{"compound": "CaCu3Sn4O12", "space_group": "Im-3, No. 204", "method": "DFT-PBEsol", "total magnetic moment per atom [Bohr magnetons per atom]": 0.1}
{"compound": "rock-salt ScN", "space_group": "Fm-3m, No. 225", "method": "DFT-PBE", "V/N [Å^3/atom]": 12, "measured": "volume 11.46 Å³/atom (diffraction)"}